DFT (PBEsol) run on tetragonal TiWAgCu2 (I4mm) finished: calculated bandgap = 0.0 eV
r²SCAN+rVV10 run on epsilon-Ag3Sn (1 0 0) (Pmmn), 12.2 Å film finished: calculated bandgap = 0.0 eV [experiment: bulk Ag3Sn (Pmmn): band gap = 0 eV (a metal, no gap)]
MS2 run on 3R-NbS2 (R3m), two-dimensional (2D) nanosheet, 2 layers finished: calculated bandgap = 0.0 eV [experiment: bulk NbS2 (P63/mmc): band gap = 0 eV (a metal, no gap)]
DFT-LDA run on tetragonal YBiV2O8 (I-4m2) finished: calculated bandgap = 2.6 eV [experiment: Bi0.5Y0.5VO4 (alloy, I41/amd): band gap = 2.7 eV (diffuse reflectance onset)]
r²SCAN+rVV10 run on ilmenite NaBiO3 finished: calculated bandgap = 1.7 eV [experiment: band gap = 2.53 eV]
PBE0@PBE run on orthorhombic CsYHgS3 (Cmcm) finished: calculated bandgap = 3.7 eV
HSE06@PBE run on stishovite (SiO2) finished: calculated bandgap = 7.2 eV [experiment: optical gap = 8.75 eV (single crystal, 290 K, optical absorption threshold)]
revPBE run on rhombohedral ordered Zr0.5Ti0.5Ge (11-20) (R-3m), 7.6 Å film finished: calculated bandgap = 0.0 eV